Calculated properties

formula, space group, system, theory, remark, result, lab value
LaTiBiO6, P312, using the LaZrBiO6 cell parameters, HSE, without LO-TO splitting, highest zone-center phonon frequency 613 cm-1, -
ZnPbP2, I-42d, -, GAM, -, formation energy 0.19 eV/atom, -
orthorhombic tridymite (silicon dioxide), C2221, under uniaxial strain of -1% in the [001] direction, LDA, -, volume 14.6 Å³/atom, unstrained SiO2 (C2221): volume 15.08 Å³/atom (diffraction)
MnCoNi3, Cm, -, GGA-PBEsol, -, bulk modulus 191 GPa, -